{"formula": "α-germanium telluride", "xc": "PBE", "volume [Å³ per atom]": 28.0, "lab value": "GeTe (Fm-3m): volume 27.27 Å³/atom (diffraction)"}
{"formula": "In₂AgNi₃", "sg": "#187", "xc": "MACE-MPA-0 (machine-learned potential)", "remark": "without LO-TO splitting", "highest zone-center phonon [cm⁻¹]": 227}
{"formula": "Mg3S2", "sg": "R32", "xc": "SevenNet-l3i5 (machine-learned potential)", "remark": "doubtful: the cell is unstable against strain in DFT", "elastic constant C11 [GPa]": 39.13, "elastic constant C12 [GPa]": 26.75, "elastic constant C13 [GPa]": 24.61, "elastic constant C33 [GPa]": 72.32, "elastic constant C44 [GPa]": -29.78}
{"formula": "O3-RhNaO₂", "sg": "#166", "xc": "HSE06@PBE", "theoretical smallest direct gap [eV]": 3.255, "lab value": "band gap 1.8 eV (298 K, UV-vis diffuse reflectance)"}
{"formula": "Pd₂LaGe₂", "sg": "#139", "xc": "r2SCAN+SOC", "remark": "doubtful: it includes the strain energy of another functional's geometry", "formation energy [eV per atom]": -0.89}
{"formula": "antifluorite lithium oxide", "xc": "PET-OMAD-S (machine-learned potential)", "remark": "without LO-TO splitting", "highest zone-center phonon [cm⁻¹]": 536, "lab value": "highest zone-centre phonon 520 cm⁻¹ (antifluorite, powder, Raman spectroscopy)"}
{"formula": "B2 ScCd", "sg": "Pm-3m", "xc": "PBEsol", "volume [Å³ per atom]": 21.2}
{"formula": "TiRu₂Nb", "sg": "#225", "xc": "PBEsol", "bulk modulus [GPa]": 246}
{"formula": "YRbS₂", "sg": "#166", "xc": "GW (G₀W₀@PBEsol)", "theoretical band gap [eV]": 3.66, "lab value": "YRbS2 (R-3m): band gap 4.04 eV (doped, band edge in photoluminescence excitation)"}
{"formula": "RbCs₃H₄", "sg": "#221", "xc": "r2SCAN", "volume [Å³ per atom]": 31.1}
{"formula": "zinc-blende ZnS", "sg": "F-43m", "case": "+3% biaxial strain in the (001) plane, other dimensions held", "xc": "r2SCAN", "electron effective mass [electron masses]": 0.19, "lab value": "unstrained ZnS (cubic, F-43m): electron mass 0.34 m_e"}
{"formula": "δ-Al3Ni2", "sg": "P-3m1", "xc": "PBEsol", "phonon-limited resistivity at 300 K [μΩ cm]": 5.2}
{"formula": "CsZnPS4", "sg": "I-4", "xc": "PBEsol", "formation energy [eV per atom]": -0.61}
{"formula": "cesium hexachlorogermanate", "sg": "#225", "xc": "HSE06", "theoretical smallest direct gap [eV]": 3.574}
{"formula": "CsAu", "sg": "Pm-3m", "case": "+2.4% biaxial strain in the (110) plane", "xc": "PBEsol", "Poisson's ratio (Hill average)": 0.253, "longitudinal speed of sound in a polycrystal [km/s]": 1.753, "transverse speed of sound in a polycrystal [km/s]": 1.009, "elastic Debye temperature [K]": 100.2, "lab value": "unstrained CsAu (CsCl type, Pm-3m): Debye temperature 72 K (from Moessbauer data, at 1 bar, Au-197 Moessbauer)"}
{"formula": "titanium hydride", "sg": "#136", "xc": "PBEsol", "formation energy [eV per atom]": -0.37, "lab value": "TiH2 (cubic, Fm-3m): formation enthalpy -144 kJ/mol (298 K)"}
{"formula": "hexagonal palladium monotelluride", "case": "under biaxial strain of +1.5% in the (0001) plane", "xc": "PBEsol", "volume [Å³ per atom]": 21.4, "lab value": "unstrained PdTe (P63/mmc): volume 21.17 Å³/atom (diffraction)"}
{"formula": "BaAuSb", "sg": "P63/mmc", "xc": "PBEsol", "remark": "without LO-TO splitting", "highest zone-center phonon [cm⁻¹]": 144}
{"formula": "cubic boron arsenide", "case": "under biaxial strain of +0.75% in the (001) plane", "xc": "HSE06", "theoretical smallest direct gap [eV]": 4.039, "lab value": "unstrained BAs (zinc blende, F-43m): smallest direct gap 4.12 eV (300 K, spectroscopic ellipsometry)"}
{"formula": "rhombohedral KNbO3", "sg": "R3m", "xc": "PET-OMAD-S (machine-learned potential)", "volume [Å³ per atom]": 12.9, "lab value": "KNbO3 (P4mm): volume 12.98 Å³/atom (diffraction)"}
{"formula": "bcc lithium metal", "case": "P = 2 GPa", "xc": "PBEsol", "bulk modulus [GPa]": 20, "lab value": "Li (Im-3m) at ambient pressure: bulk modulus 11.6 GPa (experimental value quoted from Kittel's table)"}
{"formula": "Ga₈CaSr", "sg": "#65", "xc": "PBEsol", "volume [Å³ per atom]": 20.1}
{"formula": "B2 RuTi", "xc": "PBEsol", "bulk modulus [GPa]": 234}
{"formula": "titanium orthosilicate", "sg": "#216", "xc": "PET-OMAD-S (machine-learned potential)", "volume [Å³ per atom]": 20.6}
{"formula": "antifluorite magnesium silicide", "case": "uniaxial strain ε = +3% along [001]", "xc": "HSE06", "theoretical smallest direct gap [eV]": 2.403, "lab value": "unstrained Mg2Si (Fm-3m): smallest direct gap 2.17 eV (roughly, at 77 K, by reflectivity)"}
{"formula": "L21 SnNi₂Ti", "case": "cell parameters taken from ScNi₂Sn", "xc": "WC", "magnetic moment [μB per atom]": 0.00}
{"formula": "niobium monoxide", "sg": "#221", "xc": "PBEsol", "bulk modulus [GPa]": 265}
{"formula": "TiNbN2", "sg": "P-6m2", "xc": "AM05", "volume [Å³ per atom]": 10.1}
{"formula": "hcp magnesium", "xc": "r2SCAN", "phonon-limited resistivity at 300 K [μΩ cm]": 4.1, "lab value": "resistivity 4.47 μΩ cm (hcp, 293 K)"}
{"formula": "InBN₂", "sg": "#115", "case": "+1% (001) biaxial strain, out-of-plane dimension fixed", "xc": "GW (G₀W₀@PBEsol)", "theoretical smallest direct gap [eV]": 1.582}
{"formula": "cubic boron nitride", "xc": "PBEsol", "shear modulus (Hill average) [GPa]": 388.3, "Young's modulus (Hill average) [GPa]": 872.2, "elastic constant C11 [GPa]": 792.4, "elastic constant C12 [GPa]": 182.3, "elastic constant C44 [GPa]": 456.3, "Poisson's ratio (Hill average)": 0.123, "lab value": "shear modulus 410 GPa (zincblende, ceramic, resonance ultrasound spectroscopy with micromechanics correction), Young's modulus 850 GPa (cubic, ceramic, 298 K), C11 820 GPa, C12 190 GPa (cubic, 298 K), C44 480 GPa (cubic), Poisson's ratio 0.15 (cubic)"}
{"formula": "α-quartz SiO2", "sg": "P3221", "xc": "PET-OMAD-S (machine-learned potential)", "remark": "without LO-TO splitting", "highest zone-center phonon [cm⁻¹]": 1124, "lab value": "highest zone-centre phonon 1157 cm⁻¹ (1.5 K, infrared reflectivity fit)"}